DFT results

crystal & space group & system & functional & remark & result & experiment \\
\hline
Sn4Te5S & C2/m & - & DFT (r2SCAN) & - & volume per atom 31.3 Å³/atom & - \\
O1 P1 U1 & P4/nmm & - & SevenNet-l3i5 (machine-learned potential) & - & volume per atom 14.3 Å³/atom & - \\
Cu7 Ti2 & Fmmm & in the unit cell of Ti$_2$Co$_7$ & DFT (PBEsol) & - & mean nearest-neighbour distance 2.322 Å; mean distance between the Cu site and its first-shell neighbors 2.520 Å & - \\
hexagonal Pd$_2$Ge & P$\bar{6}$2m & - & r2SCAN-L & doubtful: it includes the strain energy of another functional's geometry & heat of formation -0.46 eV/atom & - \\
Hf1 S2 Se4 Zr2 & P3m1 & under biaxial strain of +0.75% in the (0001) plane & HSE06+BSE & - & median optical transition energy 3.270 eV & - \\
As1 Rh1 Th1 & P4/nmm & - & DFT (r2SCAN) & - & electronic DOS in a window of about ±0.4 eV centered on the Fermi energy 0.973 states/eV per atom; relative energy vs. F$\bar{4}$3m ordering 759.3 meV atom⁻¹ & - \\
Mg1 Pb2 Te4 Zn1 & Pmm2 & - & DFT (r2SCAN) & - & volume per atom 38.6 Å³/atom & - \\
Co1 Ni1 Pd1 Pt1 & P2/m & - & r2SCAN+rVV10 & doubtful: it includes the strain energy of another functional's geometry & heat of formation -0.02 eV/atom & - \\
Zr2TiPd2Ni2As4 & Pm & +3% biaxial strain in the (001) plane, other dimensions held & DFT-LDA & - & theoretical energy gap 0.00 eV & - \\
Ga3 O14 Si2 Ta1 Zn3 & P321 & - & hybrid DFT (HSE06) & - & heat of formation -2.18 eV/atom & - \\
Al3B3Sb4As2 & P3m1 & - & DFT (r2SCAN) & - & lattice parameter along the a axis 3.922 Å; length of lattice vector c 19.66 Å; density 4.755 g/cm3; mean nearest-neighbour distance 2.341 Å & - \\
Ga1 Mn1 Ni6 & P4/mmm & under uniaxial strain of -2.4% in the [001] direction, other dimensions fixed & WC & - & net magnetic moment μ 0.63 μ_B/atom & - \\
In5P2Sb3 & Immm & - & optB88-vdW & doubtful: it includes the strain energy of another functional's geometry & heat of formation 0.04 eV/atom & - \\
NbWRu2Ni4Si10 & C2 & - & DFT (r2SCAN) & - & mean bond length between the Nb site and its 4 nearest neighbours 2.473 Å & - \\
BaF$_2$ (barium fluoride) & P6$_3$/mmc & - & DFT (r2SCAN) & - & optical absorption threshold at 10 per micron 7.674 eV; reflectance (589 nm) 5.761 %; 589 nm refractive index 1.632; optical constant k at λ = 589 nm 0.000; 193 nm refractive index 1.815; optical constant k at λ = 193 nm 0.000 & BaF2 (CaF2 structure, Fm-3m): refractive index = 1.474 (at 589 nm) \\
L12 ZrIr$_3$ & - & under 2 GPa & DFT-LDA & - & volume per atom 14.9 Å³/atom & ZrIr3 (Pm-3m) at ambient pressure: volume = 15.33 Å³/atom (diffraction) \\
RuWO5 & C2/c & - & DFT (PBEsol) & - & heat of formation -1.49 eV/atom & - \\
Pb4 Se5 Sn2 Te1 & P3m1 & under 2 GPa & DFT (PBEsol) & - & ΔV/V$_0$ -3.527 % & - \\
CdZn5S4Te2 & R3 & - & DFT (r2SCAN) & - & heat of formation -0.80 eV/atom & - \\
Co3AgAl4 & P4/mmm & - & AM05 & - & theoretical energy gap 0.00 eV & - \\
C$_2$H$_4$As$_4$ & Cc & - & HSE06+D3(BJ) & - & average electron effective mass 0.68 mₑ & - \\
WMoIr2Co4 & Amm2 & +1% biaxial strain in the (001) plane & DFT (PBEsol) & - & volume per atom 12.5 Å³/atom & - \\
rock salt zirconium monosulfide & - & - & DFT (PBEsol) & - & electronic DOS in a window of about ±0.2 eV centered on the Fermi energy 0.648 states/eV per atom; average v$_F$ 7.813 10⁵ m/s & - \\
PbWS2Se2 & C2/m & - & PET-OMat-S (machine-learned potential) & doubtful: it includes the strain energy of another functional's geometry & heat of formation -0.26 eV/atom & - \\